Calculated properties

Crystal & Space group & System & Method & Remark & Result & measured \\
\hline
Li3NbO4 & Fmm2 & - & DFT-HSE06 & - & calculated smallest direct gap 3.16 eV & - \\
CaSiF6 & R3, No. 146 & - & DFT-r2SCAN & - & crystal density 2.96 g cm⁻³; energy relative to competing phases 66 meV per atom; cohesive energy 5.21 eV per atom & CaSiF6 (phase not stated): density = 2.66 g/cm³ (291 K) \\
iron cobalt hydride Fe3Co4H & I4/mmm, No. 139 & - & DFT-PBE & - & cell volume per atom 10.3 Å³ per atom & - \\
intermetallic Li3LaBi2 & P-3m1, No. 164 & - & DFT-r2SCAN & - & calculated energy gap 0.43 eV & - \\
barium tin oxide Ba3SnO & Imma, No. 74 & - & DFT-HSE06 & - & cell volume per atom 32.6 Å³ per atom & Ba3SnO (Pm-3m): volume = 32.34 Å³/atom (diffraction) \\
lithium beryllium arsenide LiBeAs & P4/nmm, No. 129 & gap: HSE06, wavelength: 589, thickness: 500 & r2SCAN with independent particles and HSE06's gap & - & polarization anisotropy of the absorption onset 0.31 eV; α(589 nm) 0.06 per μm; maximum theoretical power conversion efficiency (PCE) of a solar absorber layer 500 nm thick 5.7 %; high-frequency dielectric constant ε_∞ in the independent-particle approximation 8.43 & - \\
lanarkite-type Pb2O5Se & - & - & DFT-HSE06 & - & calculated energy gap 3.85 eV & - \\
demicheleite-(I) (BiSI) & Pnma, No. 62 & - & r2SCAN+rVV10 & - & crystal density 6.60 g cm⁻³; energy relative to competing phases -21 meV per atom; cohesive energy 2.86 eV per atom & density = 6.87 g/cm³ (298 K, X-ray) \\
cesium palladium selenide Cs2PdSe2 & Ibam, No. 72 & - & r2SCAN+rVV10 & - & magnetic moment 0.00 μB per atom & - \\
Os2RbO8Br & P6_3/mmc, No. 194 & - & r2SCAN+rVV10 & - & magnetic moment 0.00 μB per atom & - \\
TlAuC4N4 & C2/m, No. 12 & - & DFT-r2SCAN & - & cell volume per atom 20.8 Å³ per atom & - \\
barium cadmium arsenide Ba2CdAs2 & Cmc2_1, No. 36 & - & r2SCAN+rVV10 & - & DOS effective mass of electrons m_de 0.18 m_e; minimum directional electron effective mass 0.16 m_e; largest principal value of the conduction-band effective mass tensor 0.24 m_e; CB to CB+1 separation ΔE at the CBM k-point 0.89 eV; DOS effective mass m_d* for holes 0.54 m_e; minimum eigenvalue of the hole effective-mass tensor 0.24 m_e & - \\
AlOCl & Pmmn, No. 59 & - & r2SCAN+D4 & without LO-TO splitting & highest Γ-point phonon frequency 818 cm^-1 & - \\
SrGaGeH & P3m1 & - & DFT-PBE & - & formation energy per atom -0.48 eV per atom & - \\
NaGeSbO5 & C2/c, No. 15 & - & DFT-r2SCAN & - & DOS effective mass of electrons m_de 0.38 m_e; minimum directional electron effective mass 0.37 m_e; largest principal value of the conduction-band effective mass tensor 0.41 m_e; CB to CB+1 separation ΔE at the CBM k-point 3.01 eV; DOS effective mass m_d* for holes 3.60 m_e; minimum eigenvalue of the hole effective-mass tensor 1.81 m_e & - \\
NaAsTe2 & P2_1, No. 4 & - & GW (G₀W₀@r2SCAN) & - & calculated energy gap 1.52 eV & - \\